First-principles data

monoclinic Ag1 Ga1 O8 Se2 (C2/m) was studied in SevenNet-l3i5 (machine-learned potential), where its polycrystalline shear modulus in the Voigt-Reuss-Hill approximation equals 18.80 GPa, its modulus of elasticity (Hill average) equals 47.64 GPa, its Hill-averaged Poisson ratio equals 0.267, its longitudinal wave velocity of the polycrystalline aggregate equals 3.687 km s⁻¹, its transverse elastic wave velocity in the polycrystal equals 2.079 km s⁻¹ and its elastic Debye temperature θ_D equals 280.8 K. Within mBEEF, substitutional Cl on the O site (Cl_O) in rhombohedral Ca1 Ir1 O6 Sr3 (R3̄c) (1 in every 24 substituted) is found to have a net spin magnetization integrated over the cell of 3 μB and a largest single-site spin moment (m_max) of 0.628 μB. The (010) surface of Co2PtNi4 (Imm2) (5.2 Å film) was studied in AM05, where its work function equals 4.65 eV. Within MS0, a neutral O vacancy (site 2 of 4) in La2TaNbO8 (C2) (24-atom cell, from the pure elements) (remark: doubtful: it includes the strain energy of another functional's geometry) is found to have a ΔE_f of 6.02 eV. Within PBEsol+D3(BJ), triclinic As8 Ba7 Ge4 Sr1 (P1) is found to have a V/N of 28.7 A^3/atom. Substitutional Ru on the Cu site (Ru_Cu) in chalcopyrite CuBS₂ (1 in every 10 substituted) was studied in PBEsol (remark: doubtful), where its theoretical maximum bandgap in the neighbourhood of the Fermi energy equals 0.270 eV. Measurements on CuBS2 (I-42d) find an optical gap of 3.61 eV (at an unstated temperature, by diffuse reflectance, on a powder). Within HSE06, the orthorhombic Co1 Mn1 (100) surface (Pmma) (7.8 Å slab) is found to have a work function of 5.03 eV. Substitutional Al on the Mg site (Al_Mg) (4-fold site) in rhombohedral Mg1 O4 V2 (R3m) (1 in every 4 substituted) was studied in mBEEF (remark: doubtful: it includes the strain energy of another functional's geometry), where its substitution energy equals 0.75 eV.